Simulation summary

r2SCAN+U+rVV10 gives NaMnF4 [I-42m] a volume of 12 A^3/atom. Experiment gives NaMnF4 (P21/c) a volume of 12.78 Å³/atom (diffraction). r2SCAN predicts that tetragonal SnRu4Mg2Sb [P4/mmm] has a volume of 15 A^3/atom.